Simulation summary

Compound, Space group, Theory, Result, observed
CoAl2Br8, C2/m, HSE06, calculated minimum direct band gap 3.71 eV, -
Br4 Cs2 F2 U1, "C2/m, monoclinic", HSE06, calculated minimum direct band gap 3.52 eV, -
Li3Y3SnS8, R-3m, HSE06, calculated minimum direct band gap 1.70 eV; calculated fundamental gap including spin–orbit effects 1.67 eV; calculated lowest direct bandgap including spin-orbit interaction 1.69 eV, -
B2 potassium bromide, -, HSE06, calculated minimum direct band gap 5.63 eV; calculated fundamental gap including spin–orbit effects 5.30 eV, "KBr (Fm-3m): band gap 7.4 eV, optical gap 6.7 eV (lowest absorption peak)"
Hf1 Li2 Rb2 Se4, "C2/m, monoclinic", HSE06, calculated minimum direct band gap 1.87 eV; calculated fundamental gap including spin–orbit effects 1.78 eV; calculated lowest direct bandgap including spin-orbit interaction 1.78 eV, -
KSrZnF6, Imma, HSE06, calculated minimum direct band gap 2.04 eV, -
C10H10N6, "P-1, triclinic", HSE06, calculated minimum direct band gap 5.52 eV; calculated fundamental gap including spin–orbit effects 5.51 eV, -